Calculated properties

With MACE-MPA-0 (machine-learned potential), we obtain for ScN (space group P63/mmc, no. 194) (initial structure: P-3m1) a θ_D from elastic constants of 658.0 K. Experiment gives ScN (Fm-3m) a Debye temperature of 721 K.
With PBEsol, we obtain for stannite-type Cu2MnSnSe4 a net magnetic moment μ of 0.59 μ_B/atom.
Calculations on Ge3Si (space group R3m) with PBE yield an average volume per atom of 22.9 A^3/atom.
With PET-OMAD-S (machine-learned potential), we obtain for PbSn4Se5 (space group I4/mmm, no. 139) ([100] axis strained uniaxially by +1.5%) a strain energy per atom of 0.679 meV/atom and a stress along the uniaxial loading direction (positive for tension) of 0.540 GPa.
Calculations on Ta2Nb3C5 (space group C2/m, no. 12) with MACE-MPA-0 (machine-learned potential) yield a lowest ω_opt(Γ) (< 0 if imaginary) of 106.1 1/cm.
Calculations on CsTlBrF2 (space group Imm2, no. 44) ([001] axis strained uniaxially by -1%) with PBE yield a maximum distance from F to its first-shell neighbors of 2.246 angstrom and an average strain perpendicular to the loading direction of 0.303 %.
With PET-OMat-S+D3(BJ) (machine-learned potential), we obtain for ZrSi5N8 (space group I-4, no. 82) an average volume per atom of 10.5 A^3/atom.
With PBEsol, we obtain for PdCo2Si6 (space group P-3m1, no. 164) a D(E) averaged from about 0.2 eV below to about 0.2 eV above E_F of 0.261 states/eV per atom.
With LDA, we obtain for a 2D sheet of HgI2 an electron affinity χ of 4.31 eV.
With PBE+U, we obtain for Mn2Au5O6 (space group P-31m, no. 162) a formation energy from the elements of -0.82 eV/atom.
Calculations on TiMn2B6 (space group R-3m) with PBE yield a D(E) averaged from about 0.2 eV below to about 0.2 eV above E_F of 0.428 states/eV per atom, a spin polarization near E_F of 3.17 % and a largest local magnetic moment (spin contribution) of 2.053 μ_B.
With PBE+D3(BJ), we obtain for Nb4S3Se5 (space group P3m1, no. 156) (-3% biaxial strain parallel to (0001)) (remark: doubtful: the average over energy may be far from the value at the Fermi level itself, and can even change the other way) a D(E) averaged from about 0.4 eV below to about 0.4 eV above E_F of 0.680 states/eV per atom.
With LDA, we obtain for GaAlSb2 (space group Cm, no. 8) an average volume per atom of 28.3 A^3/atom.
With PBE0@PBE, we obtain for Cs2Pb2Br3I3 (space group Cmmm) a theoretical band gap of 2.48 eV. In experiments on Cs2Pb2Br3I3 (alloy, Pnma), the band gap is 2.17 eV (film, 295 K, optical absorption).
Calculations on Y2InGaS6 (space group P-6m2, no. 187) with LDA yield a lowest ω_opt(Γ) (< 0 if imaginary) of -158.3 1/cm.
With PBEsol, we obtain for hexagonal-diamond Ge (space group P63/mmc) a B_0 of 66 GPa. Experimentally, Ge (Fd-3m) has a bulk modulus of 77 GPa (experimental reference value).